DFT results

Q: What does hybrid DFT (HSE06) give for BaCuB2O5 in #5?
A: The sizes of the largest moments within atomic spheres (Cu) is 0.75 μB.

Q: What does hybrid DFT (HSE06) give for CoOCl2 in #71?
A: The sizes of the largest moments within atomic spheres (Co) is 2.32 μB, the sizes of the largest moments within atomic spheres (O) is 0.57 μB and the sizes of the largest moments within atomic spheres (Cl) is 0.21 μB.

Task: estimate the hybrid DFT (HSE06) result for Ba2Sr2Y2Cu6O13 in #42.
Answer: sizes of the largest moments within atomic spheres (Cu) 0.68 μB

Q: What does hybrid DFT (HSE06) give for SrCaFeSnO6 in #216?
A: The sizes of the largest moments within atomic spheres (Fe) is 3.56 μB.

Task: estimate the hybrid DFT (HSE06) result for Nb3I7Br in #8.
Answer: sizes of the largest moments within atomic spheres (Nb) 0.34 μB

Experiment gives BaCoO3 (P63/mmc) an ordered moment of 0.53 μB (hexagonal, chains of face-sharing CoO6 octahedra, for Co, neutron powder diffraction).
Q: What does hybrid DFT (HSE06) give for 2H-BaCoO3 in #194?
A: The sizes of the largest moments within atomic spheres (Co) is 0.99 μB.

Task: estimate the hybrid DFT (HSE06) result for Na2UCl6 (sodium uranium chloride) in #136.
Answer: sizes of the largest moments within atomic spheres (U) 1.87 μB

Task: estimate the hybrid DFT (HSE06) result for C20H12N4NiS8 in P-1.
Answer: sizes of the largest moments within atomic spheres (Ni) 0.31 μB

Task: estimate the hybrid DFT (HSE06) result for Ba2YWO6 in C2/m.
Answer: sizes of the largest moments within atomic spheres (W) 0.40 μB

Q: What does hybrid DFT (HSE06) give for Li2Cr3WO8 (lithium chromium tungsten oxide) in #9?
A: The sizes of the largest moments within atomic spheres (Cr) is 2.44 μB and the sizes of the largest moments within atomic spheres (W) is 0.43 μB.

Q: What does hybrid DFT (HSE06) give for Cs2DyNp3O12 (cesium dysprosium neptunium oxide) in #166 (remark: 4f moments left out)?
A: The sizes of the largest moments within atomic spheres (Np) is 0.64 μB.

Q: What does hybrid DFT (HSE06) give for CuNiF4 (copper nickel fluoride) in #14?
A: The sizes of the largest moments within atomic spheres (Ni) is 1.75 μB and the sizes of the largest moments within atomic spheres (Cu) is 0.82 μB.